DFT results

compound & symmetry & system & theory & remark & result & expt. \\
\hline
Na2ThBr5Cl & Cm & - & HSE06+D3(BJ) & - & bulk modulus 14 GPa & - \\
Ba2Sb & Fm-3m & on the lattice of Ba2As & DFT-r2SCAN & - & mean nearest-neighbour distance 3.399 angstrom; mean bond length between the Sb site and its 8 nearest neighbours 3.399 angstrom & - \\
lithium tetraiodoaluminate (LiAlI$_{4}$) & I$\bar{4}$ & - & vdW-DF-cx & - & electron effective mass 0.89 m0 & - \\
K$_{2}$ZnSiTe$_{4}$ & I$\bar{4}$2m & - & DFT-r2SCAN & - & E$_{f}$ -0.7 eV/atom & - \\
YPdZn$_{4}$ & R3m & - & DFT-HSE06 & - & near-Fermi-level density of states (DOS, window half-width ≈ 0.2 eV) 0.467 states/eV per atom & - \\
AlGa3TiO8 & Cm & - & DFT-HSE06 & - & E$_{f}$ -2.5 eV/atom & - \\
BaSrS$_{2}$O$_{8}$ & R$\bar{3}$ & - & DFT-HSE06 & without LO-TO splitting & top zone-centre optical mode 1198 cm-1 & - \\
Mg$_{4}$Sb$_{2}$O & I4/mmm & - & DFT-PBEsol & - & V/N 19 Å3/atom & - \\
MgNiTh$_{2}$N$_{4}$ & Pmm2 & [001], [100] shear strain component = +1.5% & DFT-HSE06 & doubtful & computed electronic band gap 0.9 eV & - \\
IrCu$_{3}$Al$_{2}$ & Cmmm & - & DFT-PBEsol & without LO-TO splitting & top zone-centre optical mode 356 cm-1 & - \\
Hf$_{2}$TaSe$_{2}$Te$_{4}$ & P3m1 & - & DFT-HSE06 & - & computed electronic band gap 0.0 eV & - \\
MgHg3S4 & P3m1 & - & DFT (LDA) & without LO-TO splitting & top zone-centre optical mode 348 cm-1 & - \\
CaMo$_{2}$O$_{4}$ & Cmcm & - & optB86b-vdW+U & - & near-Fermi-level density of states (DOS, window half-width ≈ 0.4 eV) 0.301 states/eV per atom & - \\
K$_{2}$CaGe$_{2}$S$_{4}$ & C2/m & - & RS-DDH+SOC & - & computed electronic band gap 1.6 eV & - \\
GaAuBi$_{2}$ & R3m & - & r2SCAN-L & - & V/N 33 Å3/atom & - \\
Ba$_{2}$CaSnSe$_{3}$S & Pm & - & DFT-HSE06 & - & computed electronic band gap 2.2 eV & - \\
BaSr2MgSi2O8 & P-3m1 & on the lattice of BaCa2MgSi2O8 & HSE06+BSE & - & BSE refractive index at 589 nm 1.889 & - \\
TiNi$_{5}$Sb & P4/mmm & - & PBEsol+DMFT & - & largest screened d-shell local moment in the paramagnetic phase 0.075 μ_B; maximum equal-time d-shell moment 1.604 μ_B; m*/m$_{band}$ 1.297 & - \\
RuPd$_{5}$ & P$\bar{6}$2m & uniaxially strained by +3% along [11$\bar{2}$0], zero transverse strain & MACE-MPA-0 (machine-learned potential) & without LO-TO splitting & top zone-centre optical mode 167 cm-1 & - \\
Sr2CuCoSi2 & P-4m2 & - & r2SCAN+rVV10 & - & V/N 23 Å3/atom & - \\
Ti$_{4}$CuInN$_{2}$ & P$\bar{6}$m2 & - & rev-vdW-DF2 & - & computed electronic band gap 0.0 eV & - \\
Ca$_{2}$Pd$_{3}$Si & R$\bar{3}$m & - & DFT-HSE06 & without LO-TO splitting & top zone-centre optical mode 259 cm-1 & - \\
L12 Mn$_{3}$Ge & Pm$\bar{3}$m & (001) in-plane biaxial strain of -2% & DFT-PBEsol & - & V/N 11 Å3/atom & - \\
beta-platinum dioxide & Pnnm & uniaxially strained by -1.5% along [001] & DFT-PBEsol & - & computed electronic band gap 0.7 eV & PtO2 (P-3m1): band gap 1.8 eV (nanostructure, quoted from Jin et al.) \\